1. rhombohedral In3Ga4Sb3As4 in R3m, pressurized to 6 GPa: SevenNet-0 (machine-learned potential) cell volume per atom 26.0 Å3/atom
2. cubic VCd3 in Pm-3m, -1% strain applied along the [110] axis: PBEsol (remark: not the ground state; doubtful: the cells may be in different spin or electronic states, so their differences needn't come from the stated change) N(E) within ~0.2 eV of EF 0.647 states/eV per atom, Fermi velocity averaged over the Fermi surface 3.024 10⁵ m/s, maximum local spin moment 0.001 Bohr magnetons, strain energy -12.38 meV per atom, σ_uniaxial (tensile > 0) -0.155 GPa
3. monoclinic V3Si5Ge in C2: PET-MAD-S 1.6 (machine-learned potential) formation energy from the elements -0.39 eV/atom
4. ScSbLa2O6 in R3: HSE06 theoretical E_gap 3.66 eV
5. monoclinic ZnPb2SnS4 in C2/m: r2SCAN (remark: doubtful: it relaxed to a cell whose proportions differ from the given one's by over 8%) lowest zone-centre optic mode frequency (negative when imaginary) -80.06 cm⁻¹, mean electronic dielectric constant ε∞ 12.17, direction-averaged n(0) 3.489
6. rhombohedral NiSbSn in R-3m: HSE06 theoretical E_gap 0.00 eV
7. orthorhombic Ba4Ni in Fdd2, under biaxial strain of +2% in the (001) plane, other dimensions fixed: PBEsol theoretical E_gap 0.00 eV
8. orthorhombic C14H9I in Pnma, pressurized to 6 GPa: r²SCAN+D3(BJ) cell volume per atom 9.0 Å3/atom [experiment: C14H9I (Pnma) at ambient pressure: volume = 11.48 Å³/atom (293 K, diffraction)]
9. triclinic Ga3AuO6 in P-1, with the lattice vectors of Sc3AuO6: PBEsol mean distance to the closest neighbouring atom 1.967 angstrom, first-shell ⟨d⟩ at the Ga site 2.175 angstrom
10. Cd2GeSiN4 in I-42m: HSE06 theoretical Eg (direct) 1.892 eV
11. tetragonal MoCo2Ti in I4/mmm: MACE-MPA-0 (machine-learned potential) lowest zone-centre optic mode frequency (negative when imaginary) 123.2 cm⁻¹
12. Cu3Co4Ru in Cm: PBEsol cell volume per atom 11.2 Å3/atom
13. tetragonal Au4InSn2Sb in I4/mmm: HSE06 cell volume per atom 23.1 Å3/atom
14. Mn7Ni in Im-3m: LDA (remark: doubtful: it includes the strain energy of another functional's geometry) formation energy from the elements 0.14 eV/atom
15. TaMoAsP in Imm2, +1.5% uniaxial strain along [100]: PBEsol cell volume per atom 15.7 Å3/atom
16. monoclinic CsRb2I3Br6 in C2/m: LDA (VWN) theoretical E_gap 1.77 eV
17. hexagonal CaHOBr in P63mc: r2SCAN formation energy from the elements -2.24 eV/atom
18. trigonal CaSn2Se3 in P-3m1: HSE06 theoretical Eg (direct) 0.780 eV, median optical transition energy 3.531 eV
19. tetragonal ordered Cs0.6Na0.4Cl0.6I0.2Br0.2 in I-4m2: r2SCAN harmonic average of the effective mass of holes over crystal directions 0.999 mₑ
20. Ba2Au5Sb2P in P-4m2: LDA (remark: doubtful) N(E) within ~0.2 eV of EF 0.265 states/eV per atom
21. triclinic Mn3As2O8 in P-1: PBEsol (remark: not the ground state) maximum local spin moment 4.189 Bohr magnetons
22. monoclinic Ag3Au3In2 in C2, under biaxial strain of +1% in the (001) plane: r2SCAN d_max from In to its first coordination shell 3.028 angstrom, ε⊥ (normal to the (001) plane) -1.431 %
23. Cu3Au-type PtCu3, under biaxial strain of +2% in the (110) plane: HSE06 cell volume per atom 13.1 Å3/atom
24. trigonal ordered In0.5Sc0.5N in P3m1: PBEsol E − E(P-3m1 order, 50% unlike pairs) 16.68 meV per atom